DFT results

ordered ZnS0.75Se0.25 (Pmm2, No. 25) / r²SCAN / cell parameter a: 3.855 Å / unit cell dimension b: 7.713 Å / length of lattice vector c: 5.462 Å / density ρ: 4.465 g/cc / average nearest-neighbor distance ⟨d_NN⟩: 2.347 Å / Zn–neighbour distance averaged over the 4 closest atoms: 2.363 Å
Sb2Se3 (antimony selenide) (Pnma, No. 62), As replacing Se (3-fold site), site fraction 1/24 / PBE+D3(BJ) / cell parameter a: 11.76 Å / unit cell dimension b: 3.976 Å / length of lattice vector c: 11.22 Å / mean distance between the dopant and its 3 nearest neighbours: 2.731 Å / volume change per atom: -0.370 %
In2AlAs3 (I-4m2) / PBE / cell parameter a: 4.263 Å / length of lattice vector c: 18.09 Å / density ρ: 4.862 g/cc / average nearest-neighbor distance ⟨d_NN⟩: 2.586 Å / smallest interatomic separation: 2.518 Å
cubic Laves phase ZrFe2 / PBE / cell parameter a: 7.025 Å; vs experimental value: a = 7.074 Å
RbYOS (Pmm2, No. 25), Se replacing S, site fraction 1/8 / PBEsol / cell parameter a: 3.730 Å / unit cell dimension b: 4.363 Å / length of lattice vector c: 6.849 Å / mean distance between the dopant and its 2 nearest neighbours: 2.713 Å / volume change per atom: 0.819 %
ZrAs2 (Pnma) / LDA / cell parameter a: 6.730 Å / unit cell dimension b: 3.647 Å / length of lattice vector c: 8.966 Å / density ρ: 7.275 g/cc / average nearest-neighbor distance ⟨d_NN⟩: 2.695 Å / smallest interatomic separation: 2.565 Å; vs experimental value: a = 6.801, b = 3.689, c = 9.027 Å (diffraction, on the paper's own axes)
BaSrTi2O6 (BST50) (P4mm, No. 99), vanadium replacing Ti (6-fold site), site fraction 1/6 / PBE / cell parameter a: 3.967 Å / length of lattice vector c: 8.108 Å / mean distance between the dopant and its 6 nearest neighbours: 1.966 Å / volume change per atom: -0.778 %
In3Ga2AlN6 (P3m1, No. 156) / r²SCAN / cell parameter a: 3.343 Å / length of lattice vector c: 16.46 Å
Ga5AlAs6 (Pm) / r²SCAN / cell parameter a: 6.943 Å / unit cell dimension b: 4.012 Å / length of lattice vector c: 9.818 Å
AsSbSTe2 (C2/m) / PBE / cell parameter a: 20.52 Å / unit cell dimension b: 4.101 Å / length of lattice vector c: 7.089 Å / density ρ: 5.437 g/cc / average nearest-neighbor distance ⟨d_NN⟩: 2.698 Å / lattice angle β of the conventional cell: 97.77 deg
TiSi (titanium monosilicide), (010)-oriented film, thickness ≈ 10 Å / LDA / cell parameter a: 3.587 Å / unit cell dimension b: 3.766 Å / average nearest-neighbor distance ⟨d_NN⟩: 2.601 Å / thickness between the outermost atoms: 8.187 Å
AlCu (R-3m, No. 166) / PBEsol / cell parameter a: 2.748 Å / length of lattice vector c: 12.23 Å